{"formula": "AgYO2", "sg": "P63/mmc", "xc": "r2SCAN", "bulk modulus [GPa]": 116}
{"formula": "AuZn3AgO5", "sg": "Cm", "xc": "HSE06", "net spin moment [μ_B/atom]": 0.00}
{"formula": "GaAs5", "sg": "Pna21", "case": "(010) surface", "xc": "r2SCAN+rVV10", "ionization potential (IP) [eV]": 5.02}
{"formula": "LaBa2As2Cl (0001) surface", "sg": "P-3m1", "xc": "r2SCAN", "ionization potential (IP) [eV]": 3.72}
{"formula": "TiTe3", "sg": "P21/m", "xc": "r2SCAN+rVV10", "formation enthalpy [eV/atom]": -0.58}
{"formula": "Cd2Sn2As3P", "sg": "C2", "xc": "r2SCAN+rVV10", "formation enthalpy [eV/atom]": -0.17}
{"formula": "Tl5VO5", "sg": "I-4", "xc": "DD-r2SCANH with spin-orbit coupling", "calculated VBM–CBM gap [eV]": 2.58}
{"formula": "VTi4C5", "sg": "I4/m", "xc": "PBEsol", "ρ [g/cm³]": 5.22, "E_compound − E_competing phases [meV atom⁻¹]": 10, "density of states at the Fermi energy [per eV per atom]": 0.28}
{"formula": "GaMgF3", "sg": "R3m", "xc": "r2SCAN", "average volume per atom [Å³/atom]": 12.8}
{"formula": "ZnAg2Pd2", "sg": "I4/mmm", "xc": "r2SCAN", "ρ [g/cm³]": 10.60, "E_compound − E_competing phases [meV atom⁻¹]": -2, "E_coh [eV/atom]": 3.39, "density of states at the Fermi energy [per eV per atom]": 0.24}
{"formula": "Hf2GaInN2Cl2", "sg": "P-3", "xc": "r2SCAN", "formation enthalpy [eV/atom]": -1.55}
{"formula": "BiCs2Sb", "sg": "P21", "xc": "r2SCAN+rVV10", "ρ [g/cm³]": 5.18, "E_compound − E_competing phases [meV atom⁻¹]": 3, "E_coh [eV/atom]": 2.30}
{"formula": "Mg2Ca", "sg": "Fd-3m", "xc": "r2SCAN", "ρ(300 K) for 8 nm × 8 nm wire from r2SCAN [μΩ·cm]": 27.6, "weight resistivity due to phonon scattering (T = 300 K) [μΩ cm g/cm³]": 16.1}
{"formula": "Sn3InNaGe2", "sg": "P21212", "xc": "r2SCAN", "average volume per atom [Å³/atom]": 29.6}
{"formula": "AlGaO3", "sg": "R32", "xc": "HSE06", "calculated VBM–CBM gap [eV]": 6.03, "experiment": "AlGaO3 (alloy, R-3c): band gap = 6.45 eV (film, XPS energy-loss onset)"}
{"formula": "PdSiSe3", "sg": "C2/m", "xc": "G0W0@r2SCAN, with spin-orbit coupling where it matters, averaged at 300 K, over all directions", "⟨m_e*⟩ (G₀W₀) [mₑ]": 0.47}
{"formula": "RhAgSe2", "sg": "R3m", "xc": "r2SCAN+rVV10", "net spin moment [μ_B/atom]": 0.00}
{"formula": "A15 Nb3Sb", "xc": "r2SCAN", "bulk modulus [GPa]": 181}
{"formula": "Lu2Pb3O6", "sg": "R-3c", "xc": "r2SCAN", "average volume per atom [Å³/atom]": 16.6}
{"formula": "selenium monosulfide", "sg": "P4/nmm", "xc": "r2SCAN+rVV10", "E_compound − E_competing phases [meV atom⁻¹]": 210, "density of states at the Fermi energy [per eV per atom]": 0.33}
{"formula": "TiZr2B6", "sg": "P6/mmm", "xc": "r2SCAN", "bulk modulus [GPa]": 247}
{"formula": "Nb4BAs3 (10-11) surface", "sg": "P63/mmc", "xc": "PBEsol", "surface energy σ [J/m2]": 2.40}
{"formula": "TiV2O6", "sg": "Pmn21", "xc": "HSE06, on the structure from r2SCAN+U, of the electrons alone, at long wavelengths", "RI": 2.551, "birefringence": 0.110}
{"formula": "C14 Os2Tm", "xc": "r2SCAN", "average volume per atom [Å³/atom]": 17.4}
{"formula": "TaInO3", "sg": "R-3", "xc": "r2SCANh", "calculated minimum direct energy gap [eV]": 2.55, "calculated SOC-corrected band gap [eV]": 1.83, "ρ [g/cm³]": 6.46, "E_compound − E_competing phases [meV atom⁻¹]": 73}
{"formula": "ZnOs2Co20B6", "sg": "Fm-3m", "xc": "revTPSS", "average volume per atom [Å³/atom]": 9.5}
{"formula": "Al7Si", "sg": "Fm-3m", "xc": "r2SCAN", "net spin moment [μ_B/atom]": 0.00}
{"formula": "InO(OH)", "sg": "Pmn21", "xc": "HSE06", "calculated VBM–CBM gap [eV]": 3.61, "experiment": "optical gap = 3.7 eV (at an unstated temperature, by diffuse reflectance, on a powder)"}
{"formula": "L12 TiPt3", "sg": "Pm-3m", "xc": "r2SCAN", "shear modulus G [GPa]": 117, "Young's modulus [GPa]": 306}
{"formula": "MoWMg2N4", "sg": "P-6m2", "xc": "r2SCAN", "net spin moment [μ_B/atom]": 0.00}
{"formula": "TiBiF7", "sg": "P21", "xc": "r2SCAN", "calculated minimum direct energy gap [eV]": 4.23}
{"formula": "Ti5Si3C", "sg": "P63/mcm", "case": "(10-11) surface", "xc": "r2SCAN", "electron work function [eV]": 3.67}